Computed values

crystal; space group; case; theory; remark; result; experiment
InGa3N3As; P3m1; -; PBEsol; -; lowest zone-center optical phonon frequency (negative if imaginary) 54.22 1/cm; -
Al4TiGeO10; Amm2; on the lattice of Al4HfTiO10; PBEsol; -; lowest zone-center optical phonon frequency (negative if imaginary) 116.3 1/cm; -
ordered Cu2Sn0.5Si0.5S3; Cm, monoclinic; -3.6% biaxial strain in the (001) plane, other dimensions held; PBEsol; -; lowest zone-center optical phonon frequency (negative if imaginary) 55.71 1/cm; -
Mo2WSe6; Cm, monoclinic; at 0.5 GPa; GFN1-xTB (tight binding); doubtful: it relaxed to a cell whose proportions differ from the given one's by over 8%; lowest zone-center optical phonon frequency (negative if imaginary) 83.65 1/cm; -
CsKLi2ZrSe4; P2; -1% uniaxial strain along [100]; r2SCAN; -; "lowest zone-center optical phonon frequency (negative if imaginary) 23.64 1/cm; one-third of the trace of the high-frequency dielectric tensor 3.792; directionally averaged long-wavelength refractive index 1.947"; -
Na2LiAg3C6; R32, rhombohedral; +0.75% uniaxial strain along [11-20]; r2SCAN; -; "lowest zone-center optical phonon frequency (negative if imaginary) 36.17 1/cm; one-third of the trace of the high-frequency dielectric tensor 3.571; directionally averaged long-wavelength refractive index 1.890"; -
Cd3PBrI2; Pm; -1.5% uniaxial strain along [010]; PBEsol; -; lowest zone-center optical phonon frequency (negative if imaginary) 22.70 1/cm; -
CsPN2; Fd-3m, cubic; -; PBEsol; -; "lowest zone-center optical phonon frequency (negative if imaginary) 142.7 1/cm; one-third of the trace of the high-frequency dielectric tensor 5.412; directionally averaged long-wavelength refractive index 2.326; ne − no 0.000"; -
Pd4Au; Immm; +1% biaxial strain in the (010) plane; PET-OMAD-S (machine-learned potential); -; lowest zone-center optical phonon frequency (negative if imaginary) 68.68 1/cm; -
ScRhPd2; P4/mmm, tetragonal; -; r2SCAN; -; lowest zone-center optical phonon frequency (negative if imaginary) 134.9 1/cm; -
MoCr7; I4/mmm, tetragonal; -1% biaxial strain in the (001) plane; MACE-MPA-0 (machine-learned potential); -; lowest zone-center optical phonon frequency (negative if imaginary) 158.9 1/cm; -
RbPtO6Cl; P312, trigonal; +1% uniaxial strain along [0001]; PBEsol; -; "lowest zone-center optical phonon frequency (negative if imaginary) 61.93 1/cm; one-third of the trace of the high-frequency dielectric tensor 4.957; directionally averaged long-wavelength refractive index 2.226; ne − no -0.850"; -
ordered In0.6Ga0.4Bi; R3m, rhombohedral; -; PBEsol; -; lowest zone-center optical phonon frequency (negative if imaginary) 18.35 1/cm; -
AlB2-type vanadium diboride; P6/mmm, hexagonal; -1.5% uniaxial strain along [0001]; LDA; -; lowest zone-center optical phonon frequency (negative if imaginary) 506.9 1/cm; -
Mg2STe; P3m1; -2% uniaxial strain along [0001]; r2SCAN; -; lowest zone-center optical phonon frequency (negative if imaginary) 32.17 1/cm; -
Hg7S2Se3Te2; R3m, rhombohedral; -; PBEsol; -; "lowest zone-center optical phonon frequency (negative if imaginary) 12.84 1/cm; Tr(κL)/3 at 300 K 0.525 W/m·K; phonon thermal conductivity κph in the plane normal to c at 300 K 0.512 W/m·K; average κL at 300 K (isotopically pure) 0.526 W/m·K"; -
Hg3SSe2; P3m1; -1.6% uniaxial strain along [11-20]; PET-MAD-S 1.6 (machine-learned potential); -; lowest zone-center optical phonon frequency (negative if imaginary) 15.71 1/cm; -
akimotoite (magnesium metasilicate); -; -; PBEsol; -; "lowest zone-center optical phonon frequency (negative if imaginary) 282.5 1/cm; Tr(κL)/3 at 300 K 23.76 W/m·K; phonon thermal conductivity κph in the plane normal to c at 300 K 26.21 W/m·K; c-axis κ_lat at 300 K 18.86 W/m·K; average κL at 300 K (isotopically pure) 24.21 W/m·K"; MgSiO3 (enstatite, Pbca): thermal conductivity = 4.5 W/(m K) (298 K, average of literature measurements, mostly 20-35 C), thermal conductivity = 4.47 W/(m K) (293 K), thermal conductivity = 4.34 W/(m K) (293 K)
PbSnS2; R3m, rhombohedral; -; r2SCAN; -; lowest zone-center optical phonon frequency (negative if imaginary) 40.81 1/cm; -
MgWO4; I41/a; -; PBEsol; -; "lowest zone-center optical phonon frequency (negative if imaginary) 83.19 1/cm; one-third of the trace of the high-frequency dielectric tensor 4.366; directionally averaged long-wavelength refractive index 2.090; ne − no 0.029"; MgWO4 (P2/c): refractive index = 2.167 (at 1064 nm, greatest principal value, prisms)
IrCd2; Fm-3m, cubic; on the lattice of IrIn2; PBEsol; -; lowest zone-center optical phonon frequency (negative if imaginary) 133.1 1/cm; -
RaSrBr4; R-3m, rhombohedral; +2% biaxial strain in the (0001) plane; r2SCAN; -; "lowest zone-center optical phonon frequency (negative if imaginary) 41.10 1/cm; one-third of the trace of the high-frequency dielectric tensor 3.026; directionally averaged long-wavelength refractive index 1.740; ne − no -0.002"; -
LiSrSb; P4/nmm, tetragonal; -; GAM; -; lowest zone-center optical phonon frequency (negative if imaginary) 66.13 1/cm; -
LuAl2Si2; P-3m1; +0.8% biaxial strain in the (0001) plane; PET-OMat-S (machine-learned potential); -; lowest zone-center optical phonon frequency (negative if imaginary) 142.6 1/cm; -
KIF2; P63/mmc, hexagonal; +3% biaxial strain in the (10-10) plane; r2SCAN; -; lowest zone-center optical phonon frequency (negative if imaginary) -30.94 1/cm; -
Cs2NaScH6; Fm-3m; -; r²SCAN+D3(BJ); -; "lowest zone-center optical phonon frequency (negative if imaginary) 72.55 1/cm; one-third of the trace of the high-frequency dielectric tensor 3.316; directionally averaged long-wavelength refractive index 1.821; ne − no 0.000"; -
ordered Sc0.6Ga0.2Al0.2N; I4mm, tetragonal; -; r2SCAN; -; lowest zone-center optical phonon frequency (negative if imaginary) 57.45 1/cm; -
K4CdBi2; R-3m, rhombohedral; -; PET-OMAD-S (machine-learned potential); -; lowest zone-center optical phonon frequency (negative if imaginary) 20.19 1/cm; -
HgZn5S4Te2; R3; -; HSE06; -; lowest zone-center optical phonon frequency (negative if imaginary) 42.62 1/cm; -
In3P2N; P3m1, trigonal; -; r2SCAN; -; lowest zone-center optical phonon frequency (negative if imaginary) 46.75 1/cm; -
Li2TlBiI4Br2; P1, triclinic; -; PBEsol; -; "lowest zone-center optical phonon frequency (negative if imaginary) 29.73 1/cm; one-third of the trace of the high-frequency dielectric tensor 5.048; directionally averaged long-wavelength refractive index 2.247"; -
BaPtSn2Si; I4mm; -; PET-OMat-S (machine-learned potential); -; lowest zone-center optical phonon frequency (negative if imaginary) 80.07 1/cm; -